Simulation summary

the magnesium zinc oxide Mg2Zn3O5 (Imm2) ((010) biaxial strain, ε = -1.5%) was studied in rigid-ion Morse (force field), where its mean atomic volume equals 12 A^3/atom.
Within DFT-PBE, the hafnium thallium aluminum arsenide HfTlAlAs2 (P-4m2) is found to have an E_form of -0.2 eV per atom.
TaNbTiVO8 (Cm) was studied in DFT (r2SCAN), where its magnetic moment per atom equals 0.2 μB/atom.
Within DFT-PBE, beta-Sn3N4 (under uniaxial strain of +2% in the [0001] direction) is found to have an E(ε) − E(0) of 4.391 meV per atom and a uniaxial stress (tension positive) of 3.956 GPa.
Within DFT-PBEsol, the chromium molybdenum oxide CrMoO6 (P4/mmm) (pressurized to 2.5 GPa) (remark: doubtful) is found to have an a of 3.693 Å, a c-axis length of 7.326 Å, a theoretical density of 4.053 g cm⁻³, a mean nearest-neighbor separation of 1.820 Å and an average of the 6 shortest interatomic distances from the Cr site of 1.823 Å.
Y2SbBi (R-3m) was studied in DFT-PBEsol, where its theoretical density equals 7.168 g cm⁻³, its mean nearest-neighbor separation equals 3.077 Å, its a equals 4.365 Å, its c-axis length equals 21.42 Å and its average of the 6 shortest interatomic distances from the Y site equals 3.088 Å.
Sn4SSe7 (Pm) was studied in rev-vdW-DF2 (remark: doubtful: the gap is so narrow that the bands may be inverted), where its electron band mass equals 0.27 m_0.
Within DFT (LDA), the gallium aluminum phosphide GaAlP2 (P-4m2) is found to have a Debye temperature ΘD from the average sound velocity of 475.0 K.
the aluminum gallium sulfide AlGaS3 (R32) was studied in DFT-PBEsol, where its elastic tensor component C13 equals 56.45 GPa, its elastic tensor component C33 equals 171.3 GPa, its elastic tensor component C44 equals 35.76 GPa, its ν (Hill average) equals 0.306, its longitudinal sound speed in the polycrystalline material equals 6.562 km s⁻¹ and its aggregate shear-wave velocity VS equals 3.469 km s⁻¹.
Within MACE-MPA-0 (machine-learned potential), SnSi2O6 (C2) (under uniaxial strain of -0.5% in the [100] direction) is found to have a mean atomic volume of 15 A^3/atom.
Within DFT (r2SCAN), SiO2 (C2221) ((100) biaxial strain, ε = -1.5%) is found to have an electron band mass of 0.54 m_0. In the lab, SiO2 (amorphous) shows an electron mass of 0.5 m_e (film, tunnelling effective mass, thermally grown thin oxide, Fowler-Nordheim tunnelling).
Within GW (G0W0@PBE), the cadmium zinc oxide CdZn3O4 (Amm2) is found to have a calculated minimum direct band gap of 0.854 eV. Experiment gives CdZn3O4 (alloy, P63mc) a band gap of 2.46 eV (film, near-band-edge luminescence).